Compound  Space group  Functional  Calculated energy band gap [eV]  experiment
KAg2Zn2Cl7  R32  hybrid DFT (HSE06)  4.6  -
Y4Ru3Pt  Pmmm  DFT (r2SCAN)  0.0  -
RbNa2Mn3(P2O7)2Cl  C2/c  hybrid DFT (HSE06)  5.2  -
Na2TiV2S6  C2/m  hybrid DFT (HSE06)  1.0  -
high-temperature monoclinic BiPO4  -  GW (G0W0 from r²SCAN)  6.2  band gap = 4.54 eV (powder, diffuse reflectance)
La2RhCuGe4  Amm2  DFT (r2SCAN)  0.0  -
V2MoAu  P4/nmm  DFT (r2SCAN)  0.0  -
Cs6HgCl8  R-3  r²SCAN+rVV10  3.5  -